revTPSS run on orthorhombic YFeO₃ (space group Pnma, orthorhombic) (remark: in its own antiferromagnetic order) finished: magnetization M = 0.00 μB per atom
rev-vdW-DF2 run on trigonal FeBr₂ (space group P3̄m1, trigonal) (remark: in its own antiferromagnetic order) finished: magnetization M = 0.00 μB per atom; vs expt.: saturation moment per atom 1.416 μB (in a saturating field, 4.2 K, magnetization above the metamagnetic transition at 3.15 T)
revPBE+D3 run on perovskite RbMnF₃ (remark: in its own antiferromagnetic order) finished: magnetization M = 0.00 μB per atom
DFT (LDA) run on L12 FePd₃ finished: magnetization M = 1.05 μB per atom; vs expt.: saturation moment per atom 1.1 μB (Cu3Au type, polycrystal, atomically ordered, extrapolated to 0 K, magnetisation)
vdW-DF3-opt2 run on tetragonal SrFe₂As₂ (space group I4/mmm, tetragonal) (remark: in its own antiferromagnetic order) finished: magnetization M = 0.00 μB per atom
BLYP run on crednerite CuMnO₂ (remark: in its own antiferromagnetic order) finished: magnetization M = 0.00 μB per atom
HSEsol run on cubic pyrochlore Cd₂Re₂O₇ finished: magnetization M = 0.36 μB per atom
r2SCAN+rVV10 run on pyrite-type NiSe₂ (remark: in its own antiferromagnetic order) finished: magnetization M = 0.00 μB per atom